* GeV$_3$O$_9$ (space group Cc): Boltzmann equation in the hybrid HSE06 (remark: without scattering by spins) ratio of the largest to the smallest principal lattice thermal conductivity at 300 K calculated with the HSE06 hybrid functional 1.3, HSE06 lattice thermal conductivity along the least conductive direction at 300 K 1.84 W m-1 K-1, direction-averaged lattice thermal conductivity κ$_{lat}$ at 300 K from the HSE06 phonon BTE 2.06 W m-1 K-1
* Mn3Ga2O8 (space group C2/m): Boltzmann equation in the hybrid HSE06 (remark: without scattering by spins) ratio of the largest to the smallest principal lattice thermal conductivity at 300 K calculated with the HSE06 hybrid functional 2.34, HSE06 lattice thermal conductivity along the least conductive direction at 300 K 6.24 W m-1 K-1, direction-averaged lattice thermal conductivity κ$_{lat}$ at 300 K from the HSE06 phonon BTE 10.51 W m-1 K-1
* MnAs$_2$O$_6$ (space group P$\bar{3}$1m): Boltzmann equation in the hybrid HSE06 (remark: without scattering by spins) ratio of the largest to the smallest principal lattice thermal conductivity at 300 K calculated with the HSE06 hybrid functional 2.94, HSE06 lattice thermal conductivity along the least conductive direction at 300 K 6.15 W m-1 K-1, direction-averaged lattice thermal conductivity κ$_{lat}$ at 300 K from the HSE06 phonon BTE 14.10 W m-1 K-1
* Mg$_2$In$_2$S$_5$ (space group P$\bar{3}$m1): Boltzmann equation in the hybrid HSE06+D3 ratio of the largest to the smallest principal lattice thermal conductivity at 300 K calculated with the HSE06 hybrid functional 5.01, off-diagonal fraction κ$_{OD}$/κ$_L$ at 300 K from phonon Boltzmann transport at the HSE06 level 2.70 %, mean phonon Γ/ω (HSE06, 300 K) 2.1 %, HSE06 lattice thermal conductivity along the least conductive direction at 300 K 1.85 W m-1 K-1, direction-averaged lattice thermal conductivity κ$_{lat}$ at 300 K from the HSE06 phonon BTE 6.79 W m-1 K-1
* triclinic nickel(II) metavanadate: Boltzmann equation in the hybrid HSE06 (remark: without scattering by spins) ratio of the largest to the smallest principal lattice thermal conductivity at 300 K calculated with the HSE06 hybrid functional 1.7, HSE06 lattice thermal conductivity along the least conductive direction at 300 K 3.25 W m-1 K-1, direction-averaged lattice thermal conductivity κ$_{lat}$ at 300 K from the HSE06 phonon BTE 4.45 W m-1 K-1
* MgZn$_2$Se$_3$ (space group Cc): Boltzmann equation in the hybrid HSE06 ratio of the largest to the smallest principal lattice thermal conductivity at 300 K calculated with the HSE06 hybrid functional 1.14, HSE06 lattice thermal conductivity along the least conductive direction at 300 K 10.69 W m-1 K-1, mean phonon Γ/ω (HSE06, 300 K) 0.8 %, direction-averaged lattice thermal conductivity κ$_{lat}$ at 300 K from the HSE06 phonon BTE 11.41 W m-1 K-1; vs measured: MgZn2Se3 (alloy, P63mc): thermal conductivity 2.287 W/(m K) (295 K, photopyroelectric calorimetry)
* Cu$_2$InSe$_3$ (space group Cc): Boltzmann equation in the hybrid HSE06 (remark: without scattering by electrons; metallic, and in good metals electrons carry most of the heat; the lattice part leaves out scattering by electrons, so may be too high) ratio of the largest to the smallest principal lattice thermal conductivity at 300 K calculated with the HSE06 hybrid functional 1.09, HSE06 lattice thermal conductivity along the least conductive direction at 300 K 5.81 W m-1 K-1, direction-averaged lattice thermal conductivity κ$_{lat}$ at 300 K from the HSE06 phonon BTE 6.09 W m-1 K-1
* wolframite nickel tungsten oxide: Boltzmann equation in the hybrid HSE06 (remark: without scattering by spins) ratio of the largest to the smallest principal lattice thermal conductivity at 300 K calculated with the HSE06 hybrid functional 1.85, HSE06 lattice thermal conductivity along the least conductive direction at 300 K 5.68 W m-1 K-1, direction-averaged lattice thermal conductivity κ$_{lat}$ at 300 K from the HSE06 phonon BTE 7.77 W m-1 K-1
* SnV$_3$O$_9$ (space group Cc): Boltzmann equation in the hybrid HSE06 (remark: without scattering by spins) ratio of the largest to the smallest principal lattice thermal conductivity at 300 K calculated with the HSE06 hybrid functional 1.22, HSE06 lattice thermal conductivity along the least conductive direction at 300 K 1.15 W m-1 K-1, direction-averaged lattice thermal conductivity κ$_{lat}$ at 300 K from the HSE06 phonon BTE 1.24 W m-1 K-1
* MgNiMn3O8 (space group R-3m): Boltzmann equation in the hybrid HSE06 (remark: without scattering by spins) ratio of the largest to the smallest principal lattice thermal conductivity at 300 K calculated with the HSE06 hybrid functional 2.31, HSE06 lattice thermal conductivity along the least conductive direction at 300 K 9.01 W m-1 K-1, direction-averaged lattice thermal conductivity κ$_{lat}$ at 300 K from the HSE06 phonon BTE 16.86 W m-1 K-1
* GdTa$_3$O$_9$ (space group P2$_1$/m): Boltzmann equation in the hybrid HSE06 (remark: without scattering by spins) ratio of the largest to the smallest principal lattice thermal conductivity at 300 K calculated with the HSE06 hybrid functional 2, HSE06 lattice thermal conductivity along the least conductive direction at 300 K 3.37 W m-1 K-1, direction-averaged lattice thermal conductivity κ$_{lat}$ at 300 K from the HSE06 phonon BTE 4.66 W m-1 K-1
* copper(II) metavanadate (space group P$\bar{1}$): Boltzmann equation in the hybrid HSE06 (remark: without scattering by spins) ratio of the largest to the smallest principal lattice thermal conductivity at 300 K calculated with the HSE06 hybrid functional 2.76, HSE06 lattice thermal conductivity along the least conductive direction at 300 K 2.36 W m-1 K-1, direction-averaged lattice thermal conductivity κ$_{lat}$ at 300 K from the HSE06 phonon BTE 4.47 W m-1 K-1
* MnAsO4 (space group P21/c): Boltzmann equation in the hybrid HSE06 (remark: without scattering by spins) ratio of the largest to the smallest principal lattice thermal conductivity at 300 K calculated with the HSE06 hybrid functional 2.26, HSE06 lattice thermal conductivity along the least conductive direction at 300 K 1.84 W m-1 K-1, direction-averaged lattice thermal conductivity κ$_{lat}$ at 300 K from the HSE06 phonon BTE 3.02 W m-1 K-1
* Au$_3$SnAs$_7$ (space group P2$_1$/m): Boltzmann equation in the hybrid HSE06 (remark: without scattering by electrons; metallic, and in good metals electrons carry most of the heat; the lattice part leaves out scattering by electrons, so may be too high) ratio of the largest to the smallest principal lattice thermal conductivity at 300 K calculated with the HSE06 hybrid functional 1.23, HSE06 lattice thermal conductivity along the least conductive direction at 300 K 1.37 W m-1 K-1, direction-averaged lattice thermal conductivity κ$_{lat}$ at 300 K from the HSE06 phonon BTE 1.56 W m-1 K-1
* NiHfBr$_6$ (space group P$\bar{3}$1c): Boltzmann equation in the hybrid HSE06+D3 (remark: without scattering by spins) ratio of the largest to the smallest principal lattice thermal conductivity at 300 K calculated with the HSE06 hybrid functional 2.99, HSE06 lattice thermal conductivity along the least conductive direction at 300 K 0.64 W m-1 K-1, direction-averaged lattice thermal conductivity κ$_{lat}$ at 300 K from the HSE06 phonon BTE 1.48 W m-1 K-1
* manganese metagermanate (space group C2/c): Boltzmann equation in the hybrid HSE06 (remark: without scattering by spins) ratio of the largest to the smallest principal lattice thermal conductivity at 300 K calculated with the HSE06 hybrid functional 1.99, HSE06 lattice thermal conductivity along the least conductive direction at 300 K 3.22 W m-1 K-1, direction-averaged lattice thermal conductivity κ$_{lat}$ at 300 K from the HSE06 phonon BTE 4.37 W m-1 K-1